Computed values

When the (100) facet of orthorhombic GeZrO<sub>4</sub> [Cmmm] (6.5 Å thick) is calculated with PBEsol, the γ<sub>surf</sub> is 0.7 J/m².

When δ3-molybdenum mononitride is calculated with PBE, the DOS within ~0.4 eV of E<sub>F</sub> is 0.399 states/eV per atom.

When a two-dimensional (2D) nanosheet of WReMoS<sub>6</sub> is calculated with r2SCAN (remark: doubtful), the DOS within ~0.4 eV of E<sub>F</sub> is 0.461 states/eV per atom.

We ran PBE+D3(BJ) on the (110) facet of zinc-blende boron arsenide (16.9 Å thick) (remark: doubtful: it includes the strain energy of another functional's geometry) and found that its γ<sub>surf</sub> is 1.9 J/m².

When PdBiSb [P-1] is calculated with AM05, the DOS within ~0.2 eV of E<sub>F</sub> is 0.413 states/eV per atom.

When the Vac<sub>Li</sub> (q = 0) defect in trigonal LiTi<sub>3</sub>S<sub>6</sub> [P-3m1] (40-atom host supercell) is calculated with PBEsol, the DOS within ~0.4 eV of E<sub>F</sub> is 0.314 states/eV per atom.

We ran HSE06 on a sheet of BiSbSe3 [C2/m] (2 layers) and found that its calculated lowest direct bandgap is 0.926 eV.

We ran PBE on the (001) facet of orthorhombic HfPdSi [Pnma] (11.4 Å thick) and found that its work function φ is 3.8 eV.

When the (001) surface of Ni [Fm-3m] (15.8 Å film) is calculated with r2SCAN, the calculated E<sub>g</sub> is 0.0 eV. Experimentally, bulk Ni (Fm-3m) has a band gap of 0 eV (a metal, no gap).

When Te substituting for Br in Na3OBr [Pm-3m] (1 in 8) is calculated with PBE, the cell length a is 4.630 Å, the mean distance between the dopant and its 12 nearest neighbours is 3.244 Å and the relative variation of the volume per atom is 1.318 %.

We ran PBEsol on the Vac<sub>Cr</sub> (q = 0) defect in orthorhombic CrCS [Pmn2<sub>1</sub>] (24-atom host supercell) and found that its mean radial shift ⟨Δr⟩ of the defect's first neighbours (negative if inward) is 0.228 Å and its maximum atomic displacement in the host lattice is 0.381 Å.

We ran PBEsol on the (10-10) facet of wurtzite gallium antimonide (3.8 Å thick) and found that its ionization potential is 5.0 eV. In experiments on GaSb (F-43m), the ionisation energy is 4.76 eV.

We ran HSE06@PBE on the (110) facet of zinc-blende cadmium sulfide (14.4 Å thick) and found that its electron affinity (EA) is 4.3 eV. Experimentally, CdS (P63mc) has an electron affinity of 4.5 eV (approximate value).

We ran WC on the P<sub>Se</sub> defect in tetragonal bismuth oxyselenide (Bi<sub>2</sub>O<sub>2</sub>Se) [I4/mmm] (1 of 5 replaced) (remark: doubtful) and found that its net spin magnetisation per cell is 1 μ_B.

When Mg4AlSb [R-3m] is calculated with PBEsol, the cell length a is 4.688 Å, the length of lattice vector c is 23.65 Å, the mass density is 2.722 g/cm^3, the nearest-neighbor distance averaged over all atoms is 2.804 Å and the minimum nearest-neighbour distance is 2.735 Å.

When the Vac<sub>Ge</sub> (q = 0) defect in tetragonal germanium disulfide (GeS<sub>2</sub>) [I-42d] (24-atom host supercell) is calculated with RPBE, the calculated widest DOS gap near the Fermi level E<sub>F</sub> is 1.713 eV and the calculated E<sub>LUMO</sub> − E<sub>HOMO</sub> is 1.713 eV. Measurements on undoped GeS2 (amorphous, glass) find an optical gap of 3.2 eV (approximate).

When the (100) facet of orthorhombic Cu<sub>3</sub>Sn [Pmmn] (4.3 Å thick) is calculated with LDA (remark: doubtful: it includes the strain energy of another functional's geometry), the γ<sub>surf</sub> is 1.5 J/m².

When a sheet of Bi2Sb4Te9 [C2/m] (1 layer) is calculated with PBE+D3(BJ), the E<sub>form</sub> is -0.1 eV atom⁻¹.

When the (10-10) facet of trigonal CuAl<sub>3</sub> [P-3m1] (4.8 Å thick) is calculated with PET-OMAD-S (machine-learned potential), the γ<sub>surf</sub> is 0.8 J/m².

When the Cl<sub>O</sub> defect (site 2 of 3) in monoclinic magnesium metasilicate (MgSiO<sub>3</sub>) [C2/m] (1 of 18 replaced) is calculated with LDA, the ΔE<sub>sub</sub> is 6.3 eV.

We ran PBE on the Vac<sub>N</sub> (q = 0) defect (site 3 of 6) in monoclinic W<sub>3</sub>Mo<sub>5</sub>N<sub>8</sub> [Cm] (vs. pure elements, 32 atoms/cell) and found that its E<sub>f</sub> is 1.6 eV.

We ran HSE06@PBE on a sheet of PTeAsSe2 [Cm] (1 layer) (remark: doubtful: the k-points may have missed a band edge, or a crossing of bands) and found that its ionization potential is 4.8 eV.

We ran HSE06 on a thin film exposing the (11-20) face of SrMg<sub>2</sub>CO (thickness ≈ 8 Å, indices referred to the ordered cell, Pb substituted for the outermost Sr) and found that its ionization potential is 4.3 eV.

When the S<sub>N</sub> defect (site 5 of 6) in trigonal InGa<sub>3</sub>Al<sub>2</sub>N<sub>6</sub> [P3m1] (1 of 18 replaced) is calculated with MACE-MPA-0 (machine-learned potential), the ΔE<sub>sub</sub> is 1.5 eV.

We ran r2SCAN on the Vac<sub>Si</sub> (q = 0) defect (site 1 of 4) in monoclinic Hf<sub>2</sub>ZrTiSi<sub>4</sub> [Pm] (32-atom host supercell) and found that its DOS within ~0.4 eV of E<sub>F</sub> is 0.431 states/eV per atom.

When the (001) facet of tetragonal AgCuSn [I4/mmm] (6.6 Å thick) is calculated with r2SCAN (remark: doubtful: it includes the strain energy of another functional's geometry), the γ<sub>surf</sub> is 0.7 J/m².

When a two-dimensional (2D) nanosheet of orthorhombic Ge<sub>2</sub>NBr [Pmn2<sub>1</sub>] (thickness of 2 layers) is calculated with r2SCAN, the electron affinity (EA) is 4.5 eV.

When a two-dimensional (2D) nanosheet of Si<sub>2</sub>AsP is calculated with PBE (remark: doubtful), the ionization potential is 5.5 eV.

When cubic zinc sulfide is calculated with LAK, the calculated lowest direct bandgap is 3.215 eV. Experimentally, it has a band gap of 3.54 eV (β, 300 K).

We ran PBE on In3Ga3Al2N8 [Cm] and found that its CBM effective mass is 0.12 m_0.

When the Vac<sub>B</sub> (q = 0) defect in wurtzite boron nitride (48-atom supercell at +1.5% (0001) epitaxial strain) is calculated with LDA, the calculated widest DOS gap near the Fermi level E<sub>F</sub> is 4.553 eV and the calculated E<sub>LUMO</sub> − E<sub>HOMO</sub> is 0.379 eV. Experimentally, undoped BN (hexagonal, P63/mmc) has a band gap of 6.4 eV (approximate).

When the Vac<sub>S</sub> (q = 0) defect (site 1 of 3) in trigonal Sn<sub>2</sub>S<sub>3</sub>Te [P3m1] (24-atom host supercell) is calculated with PBE+D3(BJ), the mean radial shift ⟨Δr⟩ of the defect's first neighbours (negative if inward) is 0.027 Å and the maximum atomic displacement in the host lattice is 0.640 Å.